Computed values

crystal & symmetry & case & experimental value & functional & volume [Å³ per atom] \\
\hline
ZnHgCd$_4$Te$_6$ & Cm, no. 8 & at 4 GPa & - & DFT (PBE) & 32.2 \\
CdKI$_3$ & Pm$\bar{3}$m, no. 221 & at 8 GPa & - & DFT (PBEsol) & 32.8 \\
monoclinic gallium oxide & - & ε$_{biax}$ = +2% in the (100) plane & unstrained Ga2O3 (C2/m): volume = 10.44 Å³/atom (273 K, diffraction) & DFT (PBEsol) & 10.7 \\
zinc-blende ZnSe & F$\bar{4}$3m, no. 216 & ε$_{biax}$ = -1% in the (001) plane & unstrained ZnSe (F-43m): volume = 22.76 Å³/atom (diffraction) & PET-OMat-S+D3(BJ) (machine-learned potential) & 22.5 \\
Zn2ZrTiO6 & R3 & - & - & rigid-ion Morse (force field) & 11.0 \\
Pt$_3$Ge & Fm$\bar{3}$m, no. 225 & at 15 GPa & - & rVV10 & 15.2 \\
HgPdMgLi & F$\bar{4}$3m, no. 216 & - & - & DFT (r2SCAN) & 17.0 \\
Ga$_2$LuScO$_6$ & P$\bar{3}$m1, no. 164 & at 5 GPa & - & DFT (PBEsol) & 11.1 \\
LuVGe4 & F222 & - & - & SevenNet-0 (machine-learned potential) & 17.3 \\
NiTiO3 & R3c & -2% biaxial strain in the (0001) plane & unstrained NiTiO3 (R-3): volume = 10.11 Å³/atom (diffraction) & DFT (PBE) & 10.0 \\
TiSiO4 & P-3m1 & - & - & DFT (PBE) & 20.6 \\
ordered Zn$_{0.5}$Cd$_{0.5}$Se$_{0.5}$Te$_{0.5}$ & P3m1, no. 156 & ε$_{biax}$ = +2% in the (11$\bar{2}$0) plane & - & PET-OMAD-S (machine-learned potential) & 28.7 \\
ordered Sn$_{1.5}$Ge$_{0.5}$SiN$_4$ & Pm, no. 6 & ε$_{biax}$ = -0.75% in the (010) plane & - & DFT (PBEsol) & 13.5 \\
ordered In$_{0.5}$Ga$_{1.5}$O$_3$ & Cm, no. 8 & at 3 GPa & - & MACE-MPA-0 (machine-learned potential) & 11.2 \\
W$_3$GeSi$_5$ & Cm, no. 8 & - & - & DFT (r2SCAN) & 13.7 \\
ordered BaZr$_{0.5}$Ti$_{0.5}$O$_3$ & Fm$\bar{3}$m, no. 225 & - & - & DFT (r2SCAN) & 13.8 \\
ordered SrHf$_{0.5}$Ti$_{0.5}$O$_3$ & Pmm2, no. 25 & ε$_{biax}$ = +3% in the (010) plane & - & DFT (PBEsol) & 13.5 \\
B3 beryllium sulfide & - & -3% axial strain in the [001] direction & - & DFT (PBE) & 14.3 \\
ZrHfN & Cmmm, no. 65 & - & - & PET-OMat-S (machine-learned potential) & 15.8 \\
ordered Hf$_{0.25}$Ti$_{0.75}$O$_2$ & C222, no. 21 & - & - & RPBE & 12.6 \\
Ni3Fe & R-3m & - & Ni3Fe (Pm-3m): volume = 11.14 Å³/atom (diffraction) & DFT (PBE) & 11.1 \\
MgLi$_7$ & P$\bar{6}$m2, no. 187 & ε$_{biax}$ = +0.8% in the (0001) plane & - & MEAM (force field) & 20.9 \\
SnPbSc$_2$O$_6$ & P4/mmm, no. 123 & - & - & vdW-DF-C09 & 14.5 \\
PtB (platinum monoboride) & P6$_3$/mmc, no. 194 & - & volume = 9.91 Å³/atom (diffraction) & DFT (PBEsol) & 11.0 \\